formula & symmetry & system & theory & volume [Å³/atom] & measured \\
\hline
defect chalcopyrite HgGa$_2$S$_4$ & - & ε$_{biax}$ = +1.5% in the (001) plane & PBEsol & 22.5 & unstrained HgGa2S4 (I-4): volume 22.21 Å³/atom (diffraction) \\
B2 NiAl & Pm-3m, cubic & - & PBEsol & 11.7 & volume 11.96 Å³/atom (diffraction) \\